DFT results

[r2SCAN meta-GGA] Y2Sc2Sn2O in I4/mmm: G-modulus = 47.3 GPa, E-modulus = 120 GPa, Poisson's ratio = 0.27, volumetric mass density = 5.58 g/cm³, bulk modulus (K) = 85.5 GPa, universal elastic anisotropy index = 0.50
[r2SCAN meta-GGA] Na4Cu(P3O9)2·4H2O in #2: G-modulus = 19.3 GPa, E-modulus = 49.1 GPa, Poisson's ratio = 0.28, volumetric mass density = 2.62 g/cm³, bulk modulus (K) = 35.6 GPa, universal elastic anisotropy index = 0.85
[r2SCAN meta-GGA] V4GeC2P in #187: G-modulus = 122 GPa, E-modulus = 308 GPa, Poisson's ratio = 0.26, volumetric mass density = 6.04 g/cm³, bulk modulus (K) = 213 GPa, universal elastic anisotropy index = 0.56
[r2SCAN meta-GGA] Sc2NbZn in P4/mmm: G-modulus = 46.0 GPa, E-modulus = 118 GPa, Poisson's ratio = 0.28, volumetric mass density = 5.28 g/cm³, bulk modulus (K) = 90.9 GPa, universal elastic anisotropy index = 0.93
[r2SCAN meta-GGA] Ba7Sr5 in #12: G-modulus = 5.8 GPa, E-modulus = 14.3 GPa, Poisson's ratio = 0.24, volumetric mass density = 3.19 g/cm³, bulk modulus (K) = 9.4 GPa, universal elastic anisotropy index = 2.7
[r2SCAN meta-GGA] MgNiP in #62: G-modulus = 60.3 GPa, E-modulus = 156 GPa, Poisson's ratio = 0.30, volumetric mass density = 4.70 g/cm³, bulk modulus (K) = 128 GPa, universal elastic anisotropy index = 0.54
[r2SCAN meta-GGA] CaMg5Zn2 in #71: G-modulus = 24.9 GPa, E-modulus = 61.8 GPa, Poisson's ratio = 0.24, volumetric mass density = 2.72 g/cm³, bulk modulus (K) = 38.3 GPa, universal elastic anisotropy index = 2.7
[r2SCAN meta-GGA] HfAgIn2 in P4/mmm: G-modulus = 47.2 GPa, E-modulus = 122 GPa, Poisson's ratio = 0.30, volumetric mass density = 10.5 g/cm³, bulk modulus (K) = 100 GPa, universal elastic anisotropy index = 0.21
[r2SCAN+rVV10] thiourea (CH4N2S) in #62: G-modulus = 5.3 GPa, E-modulus = 13.9 GPa, Poisson's ratio = 0.31, volumetric mass density = 1.53 g/cm³, bulk modulus (K) = 12.1 GPa, universal elastic anisotropy index = 4.9; vs expt.: bulk modulus = 7.68 GPa (at 273 K, from ultrasonic elastic constants, on a single crystal)
[r2SCAN+rVV10] C9H14O3 in #2: G-modulus = 5.3 GPa, E-modulus = 14.0 GPa, Poisson's ratio = 0.32, volumetric mass density = 1.27 g/cm³, bulk modulus (K) = 12.3 GPa, universal elastic anisotropy index = 1.7
[r2SCAN meta-GGA] Sm2OSeF2 in #176: G-modulus = 51.1 GPa, E-modulus = 130 GPa, Poisson's ratio = 0.27, volumetric mass density = 7.04 g/cm³, bulk modulus (K) = 93.4 GPa, universal elastic anisotropy index = 0.08
[r2SCAN+U] LaFeTeO6 in P-31c: G-modulus = 55.9 GPa, E-modulus = 148 GPa, Poisson's ratio = 0.32, volumetric mass density = 5.67 g/cm³, bulk modulus (K) = 137 GPa, universal elastic anisotropy index = 0.91